Calculated properties

* B-Nb2O5 in C2/c: DFT-r2SCAN volume per atom 12.1 Å³/atom [observed: volume = 11.91 Å³/atom (diffraction)]
* half-Heusler YPtSb: HSEsol volume per atom 23.0 Å³/atom [observed: volume = 23.05 Å³/atom (diffraction)]
* elpasolite Cs2NaLaF6 in Fm-3m: DFT-r2SCAN volume per atom 19.8 Å³/atom
* NaAl(CN2)2 in Pbcn: B3LYP volume per atom 11.1 Å³/atom
* WO2F in P3_121: DFT-r2SCAN volume per atom 14.4 Å³/atom
* Zn4In2O7 in P63/mmc: r2SCAN+rVV10 volume per atom 12.5 Å³/atom
* ZnGa2GeN4 in I-42m: DFT-r2SCAN volume per atom 11.3 Å³/atom
* yttrium aluminum gallium garnet (Y3Ga3Al2O12): DFT-r2SCAN volume per atom 11.2 Å³/atom